formula; symmetry; case; method; remark; E_vac − E_F [eV]; measured
Mn3Sn; P6_3/mmc, #194; (0001) surface, 4.2 Å thick film; PBEsol; -; 4.5; -
rocksalt NbC; Fm-3m, #225; (001) surface, 9.0 Å thick film; LDA; -; 3.9; NbC (Fm-3m): work function 3.8 eV
Zr2N; P4_2/mnm, #136; (001) surface, 6.6 Å thick film; vdW-DF-cx; -; 3.2; -
TiAlAs; Fdd2, #43; (010) surface, 6.7 Å thick film; r²SCAN+rVV10; -; 4.0; -
Nb2STe2Se; -; sheet; PBEsol; -; 5.1; -
MoCoSi; F-43m, #216; (110) surface, 9.8 Å thick film; PBE; -; 4.7; -
PdTa2S3TeSe2; -; atomically thin sheet; PBEsol; doubtful; 5.4; -
W; -; (001) thin film, around 14 angstroms thick, outermost tungsten swapped out for tantalum; PBE; -; 4.1; -
hcp Co; P6_3/mmc, #194; (0001) surface, 5.9 Å thick film; PBEsol; -; 5.2; work function 5.2 eV (single crystal, (0001) face, angle-resolved photoemission)
TiS2; P-3m1; sheet, 3 layers; LDA; -; 6.1; -
Si9C; R3m, #160; (11-20) surface, 5.5 Å thick film; r²SCAN; -; 5.1; -
MoRu; P-6m2, #187; (11-20) surface, 8.2 Å thick film; PBEsol; -; 4.3; -
TiW2; P-3m1; (0001) surface, 16.5 Å film; PBEsol; -; 4.1; -
Hf2Zr2CN3; P-3m1; (11-20) surface, 6.3 Å film; PBEsol; -; 3.7; -
C; R-3m, #166; atomically thin sheet, 2L; PBE+D2; -; 4.3; C (graphene, P63/mmc): work function 4.6 eV (monolayer)
TiSnS4; C2/m; sheet, 3 layers; PBE; -; 6.3; -
ordered Sb2Se0.5Te2.5; C2/m, #12; (010) surface, 6.3 Å thick film; PBE; -; 4.8; -
CuAl6; C2/m, #12; (100) surface, 8.9 Å thick film; PBE; -; 4.2; -
NbAs; I4_1md, #109; (100) surface, 6.9 Å thick film; rev-vdW-DF2; -; 4.8; -
ZrVP; Pnma, #62; (001) surface, 7.8 Å thick film; LDA; -; 3.6; -
ZrMoN2; P-6m2; (11-20) surface, 7.5 Å film; PBE; -; 3.7; -
Ti4CrFe2Ni; R3m, #160; (11-20) surface, 6.3 Å thick film; r²SCAN+rVV10; doubtful; 4.5; -
PtSb2; P-3m1, #164; (10-10) surface, 13.8 Å thick film; r²SCAN; -; 4.7; -
CuNi3Sn2; Immm; (001) surface, 6.4 Å film; PBE; -; 4.4; -